crystal; symmetry; system; theory; remark; result; lab value
B2FeNi; Pmn21; -; DFT-PBE; doubtful; DOS within ~0.2 eV of E_F 0.275 states/eV per atom; -
B6Fe4Ru4Sm3; Fmmm; -; DFT-PBE; -; average volume per atom 13.0 Å3/atom; -
Fe2NiRu; P4/mmm; -; DFT-PBE; -; magnetic moment 1.29 Bohr magnetons per atom; -
S2SeZn3; P3m1; ε_biax = +3% in the (0001) plane; DFT-PBE; -; average volume per atom 22.2 Å3/atom; -
perovskite GeMgO3; Pnma; uniaxially strained by +3% along [001], zero transverse strain; DFT-PBEsol; -; electron effective mass m* 0.36 m_e; -
HgSnTe3Zn; Imm2; -; DFT-PBEsol; -; average volume per atom 35.1 Å3/atom; -
InGaAs2; P3m1; -; DFT (LDA); -; average volume per atom 24.9 Å3/atom; -
Cd2Cu2N; P4/mmm; at 1.5 GPa; DFT-r2SCAN; -; "cell length a 3.862 Å; c lattice constant 5.143 Å; crystal density 7.920 g/cm^3; mean NN distance 2.219 Å; shortest Cu–neighbor distance in the first coordination shell 1.931 Å; maximum distance from Cu to its first-shell neighbors 1.931 Å"; -
Cd3MgSn2O8; Pm; -1% biaxial strain in the (100) plane; DFT-PBEsol; -; "cell length a 5.536 Å; lattice parameter b 3.140 Å; c lattice constant 9.759 Å; crystal density 7.116 g/cm^3; mean NN distance 2.118 Å; shortest Cd–neighbor distance in the first coordination shell 2.229 Å"; -
sulvanite (Cu3S4V); -; -; DFT-r2SCAN; -; electron effective mass m* 1.76 m_e; -
Li2ScTa; Pmm2; -0.75% uniaxial strain along [100]; vdW-DF2; -; average volume per atom 19.6 Å3/atom; -
AsBrNaY; R3m; at 6 GPa; GW (G0W0@PBE); -; theoretical VBM–CBM gap 2.44 eV; -
monoclinic ClKO3; -; -; r²SCAN+D4; without LO-TO splitting; highest optical phonon frequency at Γ 992 cm⁻¹; highest zone-centre phonon 982 cm⁻¹ (Raman)
I2Mn; -; isolated sheet; DFT-r2SCAN; not the ground state; VBM depth below vacuum 5.66 eV; -
AsCd2MgP; P3m1; -; PET-MAD-S 1.6 (machine-learned potential); -; elastic stiffness constant C44 18.90 GPa; -
PtS2Se2Sn; P2/m; -; PBE+D3(BJ); -; average volume per atom 21.6 Å3/atom; -
BaHf2O6Sr; P4/mmm; ε_biax = +1.6% in the (110) plane; PBE0@PBE; -; theoretical direct gap E_g,dir 6.201 eV; -
Al2CaLaO6; Fm-3m; -; DFT-PBE; -; average volume per atom 10.8 Å3/atom; -
SeSn; P4/nmm; -; DFT (LDA); -; lowest Γ-point phonon frequency excluding acoustic modes (imaginary reported as negative) 51.81 cm⁻¹; -
rock salt HfN; -; -; revPBE; -; formation energy per atom -1.55 eV/atom; formation enthalpy -88.2 kcal/mol (B1, 298 K)
Si6TaTiW; P2; -; SCAN; -; theoretical VBM–CBM gap 0.00 eV; -
AlMo3Nb3Pt; Pmm2; -; DFT-r2SCAN; -; DOS within ~0.2 eV of E_F 1.052 states/eV per atom; -
CoFe4; Fmmm; -; DFT-PBEsol; -; magnetic moment 2.19 Bohr magnetons per atom; -
MoN3TaW; R3; biaxially strained by +1.5% in the (0001) plane, cell otherwise fixed; DFT-PBE; -; lowest Γ-point phonon frequency excluding acoustic modes (imaginary reported as negative) 137.8 cm⁻¹; -
TiO2; P42/nmc; -; HSE03; -; theoretical VBM–CBM gap 3.73 eV; TiO2 (phase not stated): band gap 3.0 eV (298 K)
Ag2MgSe4Sn; C2/m; -; DFT-PBE; -; average volume per atom 22.5 Å3/atom; -
Ta12Pt2AgAl; P2/m; -; DFT-PBE; -; DOS within ~0.4 eV of E_F 0.924 states/eV per atom; -
MoSe6Te2W3; Pmm2; -; DFT (LDA); -; electron effective mass m* 0.60 m_e; -
Cu; Fm-3m; -; RPBE; -; "elastic stiffness constant C44 70.11 GPa; Poisson's ratio ν_H in the Hill approximation 0.334; longitudinal sound speed in the polycrystalline material 4.643 km s⁻¹; shear sound speed (polycrystalline) 2.316 km s⁻¹; Debye temperature Θ_D from the average sound velocity 333.3 K"; C44 75.4 GPa (at room temperature, by averaging published measurements, on single crystals), Poisson's ratio 0.33 (fcc, polycrystal), longitudinal speed of sound 4600 m/s, or 4.6 km/s (293 K), transverse speed of sound 2250 m/s (polycrystal, ultrasonic), Debye temperature 343 K (fcc)
Mo2Si6W; C222; [010] axis strained uniaxially by +0.8%; DFT (LDA); -; theoretical VBM–CBM gap 0.00 eV; -
Mg3GaAlO6; R3m; -; PBE0; -; theoretical VBM–CBM gap 5.55 eV; -
ordered Sn0.25Si0.75; P3m1; -; GFN1-xTB (tight binding); -; elastic stiffness constant C44 23.60 GPa; -